First-principles data

We ran HSE06+D3(BJ) on Sn3PtS6Se2 (space group P3m1) (remark: doubtful: it includes the strain energy of another functional's geometry) and found that its formation energy is -0.53 eV per atom.
When C15 TaCo2 (space group Fd-3m) is calculated with WC (remark: doubtful: it includes the strain energy of another functional's geometry), the formation energy is -0.25 eV per atom.
We ran mBEEF on Nb2Sn3Se10 (space group C2/m) (remark: doubtful: it includes the strain energy of another functional's geometry) and found that its formation energy is -0.46 eV per atom.
We ran N12 on Co5Pd2 (space group C2/m) (remark: doubtful: it includes the strain energy of another functional's geometry) and found that its formation energy is 0.08 eV per atom.
When Ti6Ga2O (space group Fm-3m) is calculated with DFT-r2SCAN, the formation energy is -0.96 eV per atom.
We ran DFT-HSE06 on SnSe2 (space group I4/mcm) (remark: doubtful: it includes the strain energy of another functional's geometry) and found that its formation energy is -0.19 eV per atom. Experimentally, SnSe2 (P-3m1) has a formation enthalpy of -120 kJ/mol (298 K, thermochemical tables).
When CaIrNi (space group Imma) is calculated with DFT-HSE06, the formation energy is -0.31 eV per atom.
We ran DFT-r2SCAN on Cs4RbAuO2Te (space group P4/mmm) and found that its formation energy is -1.19 eV per atom.